Simulation summary

Q: What does AM05 give for L21 Co2TiGa?
A: The spin moment of Co is 0.54 μB.

Task: estimate the r2SCAN+U result for spessartine garnet Mn3Al2Si3O12.
Answer: formation energy -2.90 eV/atom
In the lab, it shows a formation enthalpy of -5686.9 kJ/mol (spessartine, 298 K).

Q: What does PBE+U give for rock-salt TmTe (4f states included as valence states)?
A: The elastic constant C33 is 89.6 GPa, the elastic constant C44 is 18.6 GPa and the elastic constant C66 is 18.6 GPa.
In the lab, it shows a C44 of 18.6 GPa.

Q: What does PBE+D3 give for inverse spinel NiFe2O4 [No. 74] (remark: D3 may have made this false; without LO-TO splitting)?
A: The highest zone-center phonon frequency is 614 cm-1.
Experimentally, NiFe2O4 (inverse spinel, Fd-3m) has a highest zone-centre phonon of 704 cm⁻¹ (single crystal, 300 K, polarized Raman spectroscopy).